compound; space group; system; theory; remark; result; measured
AgRbS; P4/nmm, No. 129; -; PET-MAD-S 1.6 (machine-learned potential); -; "C44 12.87 GPa; Hill-averaged Poisson ratio 0.292; aggregate compressional wave velocity VP 3.129 km/s; transverse elastic wave velocity in the polycrystal 1.695 km/s; elastic-constant Debye temperature TD 191.1 K"; -
Mg4GeSnO8; P3m1; -; MACE-MPA-0 (machine-learned potential); -; "C44 38.22 GPa; Hill-averaged Poisson ratio 0.335; aggregate compressional wave velocity VP 6.114 km/s; transverse elastic wave velocity in the polycrystal 3.049 km/s; elastic-constant Debye temperature TD 444.8 K"; -
Ir; -; -; DFT-r2SCAN; -; "C44 277.0 GPa; Hill-averaged Poisson ratio 0.239; aggregate compressional wave velocity VP 5.591 km/s; transverse elastic wave velocity in the polycrystal 3.276 km/s; elastic-constant Debye temperature TD 445.5 K"; C44 = 256 GPa (single crystal, 300 K), Poisson's ratio = 0.26 (fcc, 298 K, annealed), longitudinal speed of sound = 5380 m/s, or 5.38 km/s (fcc, 293 K), transverse speed of sound = 3050 m/s (fcc), Debye temperature = 420 K (calorimetric, limit T to 0 K)
Nb2ZrCN2; P3m1, No. 156; -; PET-OMAD-S (machine-learned potential); -; "C44 171.3 GPa; Hill-averaged Poisson ratio 0.288; aggregate compressional wave velocity VP 7.476 km/s; transverse elastic wave velocity in the polycrystal 4.076 km/s; elastic-constant Debye temperature TD 606.0 K"; -
PbGe7; P3m1, No. 156; -; PET-OMAD-S (machine-learned potential); -; C44 22.44 GPa; -
NbAs; I41md, No. 109; on the lattice of NbP; DFT-PBEsol; -; "C44 83.53 GPa; Hill-averaged Poisson ratio 0.324; aggregate compressional wave velocity VP 6.792 km/s; transverse elastic wave velocity in the polycrystal 3.467 km/s; elastic-constant Debye temperature TD 462.0 K"; unstrained NbAs (Weyl semimetal phase, I41md): Debye temperature = 450 K (single crystal, calorimetric, thermal relaxation calorimetry)
VGaCs4Cl12; R-3m, No. 166; -; SevenNet-0 (machine-learned potential); -; C44 2.33 GPa; -
SnGaRu6; P-6m2, No. 187; -; SevenNet-l3i5 (machine-learned potential); -; C44 10.97 GPa; -
Hg5S3SeTe; R3m, No. 160; -; Stillinger-Weber (force field); -; C44 18.13 GPa; -
GaBNP; P3m1, No. 156; at 5 GPa; PET-OMAD-S+D3(BJ) (machine-learned potential); -; C44 81.16 GPa; -
Ba3PbHf2O9; P4/mmm; -; MACE-MPA-0 (machine-learned potential); -; C44 71.92 GPa; -
Ga2CS; P3m1, No. 156; -; PET-MAD-S 1.6 (machine-learned potential); -; "C44 36.86 GPa; Hill-averaged Poisson ratio 0.239; aggregate compressional wave velocity VP 5.996 km/s; transverse elastic wave velocity in the polycrystal 3.511 km/s; elastic-constant Debye temperature TD 459.8 K"; -
NbLi3O8; I-42m, No. 121; -; MACE-MPA-0 (machine-learned potential); -; "C44 17.58 GPa; Hill-averaged Poisson ratio 0.300; aggregate compressional wave velocity VP 5.667 km/s; transverse elastic wave velocity in the polycrystal 3.026 km/s; elastic-constant Debye temperature TD 446.0 K"; -
Co2RhRu; P4/mmm, No. 123; -; PET-OMat-S (machine-learned potential); -; "C44 176.5 GPa; Hill-averaged Poisson ratio 0.216; aggregate compressional wave velocity VP 5.532 km/s; transverse elastic wave velocity in the polycrystal 3.331 km/s; elastic-constant Debye temperature TD 475.2 K"; -
WHfN2; P-3m1, No. 164; -; PET-OMat-S (machine-learned potential); -; "C44 214.3 GPa; Hill-averaged Poisson ratio 0.255; aggregate compressional wave velocity VP 6.116 km/s; transverse elastic wave velocity in the polycrystal 3.507 km/s; elastic-constant Debye temperature TD 521.6 K"; -
NbW2Ta; P4mm; -; PET-OMat-S (machine-learned potential); -; "C44 65.25 GPa; Hill-averaged Poisson ratio 0.360; aggregate compressional wave velocity VP 4.548 km/s; transverse elastic wave velocity in the polycrystal 2.128 km/s; elastic-constant Debye temperature TD 276.8 K"; -
Nb2Ta2CN3; P3m1, No. 156; -; PET-OMat-S (machine-learned potential); -; C44 149.5 GPa; -
RuCo2Ni2Si10; R-3m; -; SevenNet-l3i5 (machine-learned potential); -; C44 31.09 GPa; -
wurtzite GaAs; -; -; GFN1-xTB (tight binding); -; "C44 21.20 GPa; Hill-averaged Poisson ratio 0.277; HV (empirical estimate) 4.241 GPa; aggregate compressional wave velocity VP 4.270 km/s; transverse elastic wave velocity in the polycrystal 2.372 km/s; elastic-constant Debye temperature TD 272.5 K"; "GaAs (F-43m): Poisson's ratio = 0.244 (isotropic average of measured elastic constants), longitudinal speed of sound = 5.24 km/s, transverse speed of sound = 3.35 km/s (single crystal, 300 K, piezoelectrically active shear mode), Debye temperature = 345 K; GaAs (zinc blende, F-43m): microindentation hardness = 721 kgf/mm² (20 g load, PMT-3 microhardness tester)"
Hg2MgSTe2; P3m1, No. 156; -; DFT-PBEsol; -; "C44 11.84 GPa; Hill-averaged Poisson ratio 0.364; aggregate compressional wave velocity VP 3.077 km/s; transverse elastic wave velocity in the polycrystal 1.423 km/s; elastic-constant Debye temperature TD 152.3 K"; -
ZnHgSSe; P4/mmm, No. 123; -; PET-OMat-S (machine-learned potential); -; "C44 25.98 GPa; Hill-averaged Poisson ratio 0.309; aggregate compressional wave velocity VP 3.609 km/s; transverse elastic wave velocity in the polycrystal 1.899 km/s; elastic-constant Debye temperature TD 230.0 K"; -
HgZnTe2; P-4m2; -; DFT-PBEsol; -; "C44 25.25 GPa; Hill-averaged Poisson ratio 0.326; aggregate compressional wave velocity VP 3.180 km/s; transverse elastic wave velocity in the polycrystal 1.616 km/s; elastic-constant Debye temperature TD 171.7 K"; -
rock-salt VN; Fm-3m; -; DFT-PBE; -; "C44 125.4 GPa; Hill-averaged Poisson ratio 0.284; aggregate compressional wave velocity VP 9.236 km/s; transverse elastic wave velocity in the polycrystal 5.072 km/s; elastic-constant Debye temperature TD 816.1 K"; "Debye temperature = 420 K (B1, calorimetric, computed per mole of metal atoms, not per mole of all atoms, low-temperature specific heat); VN (Fm-3m): Poisson's ratio = 0.256 (film, VRH average of measured elastic constants); VN (cubic, Fm-3m): C44 = 138 GPa (epitaxial single-crystal film on MgO(001), 1.2 um thick, SAW velocity directional variation)"
hexagonal CdS; -; -; optB88-vdW; -; "C44 13.41 GPa; Hill-averaged Poisson ratio 0.376; aggregate compressional wave velocity VP 4.127 km/s; transverse elastic wave velocity in the polycrystal 1.840 km/s; elastic-constant Debye temperature TD 208.6 K"; C44 = 15 GPa (wurtzite, 300 K), Poisson's ratio = 0.364 (isotropic average of measured elastic constants), longitudinal speed of sound = 4.47 km/s, transverse speed of sound = 1800 m/s, or 1.8 km/s (hexagonal, point group 6mm, single crystal, shear mode), Debye temperature = 215 K (from elastic constants, low-temperature limit, T = 0)
MnNbN; I-4m2, No. 119; -; MACE-MPA-0 (machine-learned potential); -; "C44 75.97 GPa; Hill-averaged Poisson ratio 0.231; aggregate compressional wave velocity VP 5.575 km/s; transverse elastic wave velocity in the polycrystal 3.296 km/s; elastic-constant Debye temperature TD 469.1 K"; -
fluorite-type NiSi2; -; -; DFT-PBEsol; -; "C44 75.65 GPa; Hill-averaged Poisson ratio 0.351; aggregate compressional wave velocity VP 6.837 km/s; transverse elastic wave velocity in the polycrystal 3.273 km/s; elastic-constant Debye temperature TD 465.4 K"; -
Pd; -; -; optB88-vdW; -; "C44 71.72 GPa; Hill-averaged Poisson ratio 0.375; aggregate compressional wave velocity VP 4.511 km/s; transverse elastic wave velocity in the polycrystal 2.020 km/s; elastic-constant Debye temperature TD 272.5 K"; C44 = 71.73 GPa (cubic, single crystal, 300 K), Poisson's ratio = 0.393 (polycrystal, 291 K, pure, cast), longitudinal speed of sound = 4540 m/s (fcc, 293 K), transverse speed of sound = 1.958 km/s (298 K, quasi-isotropic), Debye temperature = 274 K (compiled low-temperature limit)
AuPt; R-3m, No. 166; -; MACE-MPA-0 (machine-learned potential); -; C44 25.59 GPa; -
Hg; R-3m, No. 166; -; PET-MAD-S 1.6 (machine-learned potential); -; C44 7.14 GPa; -
Sn2GeSi; P-4m2, No. 115; -; PBE+D3(BJ); doubtful; "C44 39.21 GPa; Hill-averaged Poisson ratio 0.241; HV (empirical estimate) 4.713 GPa; aggregate compressional wave velocity VP 4.289 km/s; transverse elastic wave velocity in the polycrystal 2.505 km/s; elastic-constant Debye temperature TD 271.7 K"; -
SnCdSb2; R3m, No. 160; -; PET-OMAD-S (machine-learned potential); -; C44 13.64 GPa; -
NbTaNa2O6; R3, No. 146; -; MACE-MPA-0 (machine-learned potential); -; "C44 47.39 GPa; Hill-averaged Poisson ratio 0.278; aggregate compressional wave velocity VP 5.805 km/s; transverse elastic wave velocity in the polycrystal 3.218 km/s; elastic-constant Debye temperature TD 461.0 K"; -